DFT-r2SCAN gives Ba2SrTi3O9 [No. 8] (-1% biaxial strain parallel to (001)) a volume of 12 Å³/atom.
PBE+D3(BJ) predicts that AuAlPBr [R3m] has a volume of 20 Å³/atom.
MACE-MPA-0 (machine-learned potential) predicts that PbAl2SnO6 [No. 155] has a volume of 11 Å³/atom.
DFT-PBEsol predicts that W2Ta [No. 139] has a volume of 16 Å³/atom.
DFT-PBEsol predicts that B2 CoAl (-2% biaxial strain parallel to (001)) has a volume of 11 Å³/atom.
DFT-PBE gives ordered Cd0.8Zn0.2Te [No. 44] a volume of 35 Å³/atom.
DFT (LDA) gives GaAlAs2 [Cm] a volume of 22 Å³/atom.
DFT-PBE predicts that ZnTe [No. 181] has a volume of 27 Å³/atom. In the lab, ZnTe (F-43m) shows a volume of 28.22 Å³/atom (diffraction).
DFT-PBEsol predicts that ordered Mg0.25Hg0.75S [No. 6] has a volume of 25 Å³/atom.
DFT-PBE predicts that SnGeO4 [Cmmm] has a volume of 11 Å³/atom.
DFT-r2SCAN gives Ge2Sb2Se5 [No. 8] (+0.8% biaxial strain parallel to (010)) a volume of 27 Å³/atom.
DFT-PBEsol gives HfNb2N3 [No. 123] a volume of 11 Å³/atom.